compound & space group & system & theory & remark & result & expt. \\
\hline
CaMg2Ga2N4 & P42/m & - & HSE06 & - & calculated bandgap 2.70 eV & - \\
Cu2MgO3 & Pmmn & - & r2SCAN+U & - & maximum local magnetic moment 0.63 μ_B; saturation magnetization 0.00 T; min(E_non-FM) − E_FM -85 meV per magnetic atom & ordered moment 0.32 μB (for Cu) \\
Ba3BP3O12 & Ibca & - & PBE0 & - & static relative permittivity 9.8 & - \\
Ti4Zn3Al & Pmmm & - & r²SCAN & - & mean atomic volume 15.6 A^3/atom & - \\
SnV4O12 & P-1 & - & r2SCAN+rVV10 & - & G 54 GPa; E-modulus 134 GPa & - \\
ordered Mg0.2Hg0.8S & I-4m2 & - & r2SCAN+rVV10 & - & total magnetic moment per atom 0.00 μ_B/atom & - \\
SnTe5 & P2/m & (010)-oriented surface & r2SCAN+rVV10 & - & vacuum work function 4.57 eV & - \\
SiTe & Cmc21 & - & an optimally tuned hybrid (PBE-based) & - & SR exact-exchange weight from optimal tuning 30.1 %; spatial spread of the Wannier orbital on which the hybrid functional is tuned 3.22 Å² & - \\
CrTi2O5 & P-1 & - & Boltzmann equation in r2SCAN+U & without scattering by spins & κ_lat anisotropy ratio (max/min) at 300 K from BTE calculations using r2SCAN with a Hubbard U correction 1.22; r2SCAN+U BTE phonon thermal conductivity κ_ph in the direction of poorest heat conduction at 300 K 12.79 W/m·K; r2SCAN+U direction-averaged lattice thermal conductivity κ_L at 300 K 14.16 W/m·K & - \\
ScNi2Al & Fm-3m & wavelength: 633, thickness: 10 & PBEsol, from the optical spectrum & - & plasma frequency of the Drude term 5.37 eV & - \\
γ-GeTe & Pnma & - & HSE06+D3 & - & E_f -0.07 eV atom⁻¹ & GeTe (R3m): formation enthalpy -49.5 kJ/mol (powder, 298 K) \\
Ti4Cd3 & I4/mmm & (112)-oriented surface & PBEsol & - & E_surf 1.75 J m⁻² & - \\
HgZnSeS & R3m & - & AMSET without the carriers' screening of phonons (r2SCAN's bands fitted to HSE06's, with spin-orbit coupling) & - & μ_p at 600 K from AMSET 11 cm2/V·s; peak thermoelectric power factor (PF) for holes calculated with AMSET at 600 K 14.5 μW/(cm K²); Seebeck coefficient calculated with AMSET at 600 K and a hole concentration of 10¹⁹ cm⁻³ 426 μV/K; peak p-type ZT at 600 K with an assumed lattice thermal conductivity 0.46; hole drift mobility along the second-best axis at T = 600 K from AMSET 13 cm2/V·s; hole POP scattering rate at 600 K (undoped crystal) 206.1 per ps & - \\
Cu2MgSiS4 & Pmn21 & - & r²SCAN & - & high-frequency dielectric constant ε_∞ (r2SCAN) 6.02 & - \\
SiP4O12 & Pbcn & - & r²SCAN & - & bulk modulus B 29 GPa & - \\
ZrGe2O6 & Pbcn & - & r²SCAN & - & G 119 GPa; E-modulus 304 GPa & - \\